DFT results

formula, space group, system, experiment, functional, remark, result
hexagonal Fe₂Cu₂InAl, "P6̄m2, hexagonal", at 10 GPa, -, PW91, -, DOS at the Fermi level 0.979 states/eV per atom; spin polarization P close to the Fermi level -64.21 %; largest single-site spin moment (m_max) 2.129 μ_B
TiSiC2, P63mc, +3% biaxial strain in the (0001) plane, -, GGA-PBE, -, lattice strain perpendicular to the (0001) planes -2.945 %
hexagonal WMo₃N₄, "P6̄m2, hexagonal", -, -, PET-OMat-S (machine-learned potential), -, formation energy from the elements -0.41 eV per atom
titania-II, -, -, -, GGA-PBE, -, lowest zone-center optical phonon frequency (negative if imaginary) 132.1 1/cm
HgZnSTe, P3m1, at 4.5 GPa, -, Stillinger-Weber (force field), -, volume 24.7 Å³ per atom
NiAs-type molybdenum mononitride, -, (0001) plane strained biaxially by +1.5%, -, RPBE, -, "near-Fermi-level density of states (DOS, window half-width ≈ 0.2 eV) 0.474 states/eV per atom; mean Fermi velocity ⟨v_F⟩ 6.883 10⁵ m/s"
hexagonal SbVP₂Cl₂, "P6̄m2, hexagonal", -, -, PBE+D3(BJ), -, volume 21.7 Å³ per atom
tetragonal TiMoN, "I4₁md, tetragonal", (001) plane strained biaxially by +0.8%, -, DFT-LDA, -, "near-Fermi-level density of states (DOS, window half-width ≈ 0.2 eV) 0.842 states/eV per atom"
monoclinic chromium phosphorus tetrasulfide, "C2/m, monoclinic", (110)-layered antiferromagnetic order, CrPS4 (C2/m): optical gap 1.4 eV (optical absorption edge), HSE, -, calculated bandgap 2.42 eV
H4CaMgO4, C2/m, -, -, r2SCAN+D3(BJ), without LO-TO splitting, highest-frequency Γ mode without LO–TO splitting 3827 1/cm
rhombohedral Ag₃AsO₃, "R3c, rhombohedral", (0001) plane strained biaxially by -2%, -, GGA-PBEsol, -, calculated bandgap 1.80 eV
Ga2AlP2As, P3m1, -, -, GGA-PBE, -, lowest zone-center optical phonon frequency (negative if imaginary) 45.25 1/cm
tetragonal CdCoO₂, "P4̄m2, tetragonal", -, -, PET-OMat-S (machine-learned potential), not the ground state; without LO-TO splitting, highest-frequency Γ mode without LO–TO splitting 463 1/cm
CdZn4Te5, I-4m2, -, -, MACE-MPA-0 (machine-learned potential), -, volume 31.1 Å³ per atom
rhombohedral Cu₂SbBr, "R3̄m, rhombohedral", -, -, TPSS, -, "near-Fermi-level density of states (DOS, window half-width ≈ 0.2 eV) 0.334 states/eV per atom; mean Fermi velocity ⟨v_F⟩ 7.036 10⁵ m/s"
matlockite PbFCl, -, at 6 GPa, -, GGA-PBEsol, -, reciprocal of the direction-averaged inverse hole effective mass 0.815 m0